crystal  space group  case  functional  remark  result  experiment
BeO  P42/mnm  -  AFQMC on cohesion (with the RPA's size correction)  -  cohesive energy by AFQMC 6.18 eV per atom; share of the cohesive energy that comes from correlation 24 %  BeO (P63mc): cohesive energy = 1183.1 kJ/mol (298 K, enthalpy of atomisation at 298.15 K)
AuMgLiGe  No. 216  -  DFT-PBE  -  formation energy -0.37 eV per atom  -
RuTaGe  No. 46  -  DFT-PBE  -  formation energy -0.37 eV per atom  -
C54 titanium disilicide  No. 70  -  DFT (r2SCAN)  -  bulk modulus 149 GPa  bulk modulus = 148.9 GPa (single crystal, Hill average of Nakamura's measured elastic constants)
InPb2F7  No. 8  -  hybrid DFT (HSE06)  -  theoretical least direct gap 5.59 eV  -
BaNaSb  No. 194  element: Ba  PBEsol, harmonic  -  lowest optical phonon at Γ (negative if imaginary) by PBEsol -24 cm⁻¹; highest phonon at Γ without the LO shift by PBEsol 206 cm⁻¹; lowest phonon among the waves that double the cell (negative if imaginary) by PBEsol -46 cm⁻¹; most imaginary phonon (negative, or 0 if there is none) by PBEsol -46 cm⁻¹; top of the phonon spectrum by PBEsol 210 cm⁻¹  -
Os2CeB2C  No. 139  -  DFT (r2SCAN)  -  volume 12.8 Å³ per atom  -
CdSr2As2  No. 36  -  DFT (r2SCAN)  -  volume 29.0 Å³ per atom  volume = 28.52 Å³/atom (150 K, diffraction)
NbMnO4  No. 109  -  DFT (r2SCAN)  -  largest atomic moment 3.29 μB; magnetisation 0.70 T; lead of parallel spins over the best other order 18 meV per magnetic atom  -
BiAc4O4Br  No. 8  -  r2SCANh  -  theoretical band gap 2.08 eV  -
GdPdAl  P-62m  -  DFT (r2SCAN)  the magnetic order is undecided  net magnetic moment 2.46 μB per atom  -
CuB6S3  No. 12  -  DFT-PBE  -  density 3.23 g/cm³; energy above competing phases 50 meV/atom; cohesive energy 5.18 eV/atom; states at Fermi level 0.03 per eV per atom  -
NO2OsF6  No. 65  -  r2SCAN+rVV10  -  formation energy -1.49 eV per atom  -
AgLiO  No. 139  -  r2SCAN+rVV10  -  formation energy -1.12 eV per atom  -
MnBaO2  No. 152  -  a test of r2SCAN's magnetic order (no splitting calculated)  -  mean altermagnetic splitting in HSE06 0.000 eV  -
cryolite-type sodium hexafluoroscandate  -  -  DFT (r2SCAN)  -  density 2.94 g/cm³; cohesive energy 4.77 eV/atom  density = 2.87 g/cm³ (β, X-ray density, X-ray diffraction)
Y2BiSb  R-3m  -  the RPA on formation and cohesion (on PBEsol's orbitals)  -  formation energy by the RPA -1.21 eV per atom; cohesive energy by the RPA 4.52 eV per atom  -
BaB2O4  P212121  start: r²SCAN  G₀W₀@r2SCAN  -  least direct gap by G0W0 from r2SCAN 8.23 eV; excess of the least direct gap over the band gap by G0W0 from r2SCAN 0.12 eV  -
TbAuSn  P63mc  -  DFT (r2SCAN)  -  bulk modulus 87 GPa  -
Mn2O(AsO4)  C2/c  -  r2SCAN+U  the magnetic order is undecided  largest atomic moment 4.20 μB; magnetisation 0.00 T; lead of parallel spins over the best other order -17 meV per magnetic atom  -
BeSbO2F  P21  -  hybrid DFT (HSE06)  -  theoretical least direct gap 5.19 eV  -
AlZnLi3S4  No. 7  -  r2SCANh  -  net magnetic moment 0.00 μB per atom  -
BeNiB  No. 62  spin-paired calculation  DFT (r2SCAN)  -  bulk modulus 192 GPa  -
GeNb2Te4  No. 14  -  DFT (r2SCAN)  -  volume 28.0 Å³ per atom  -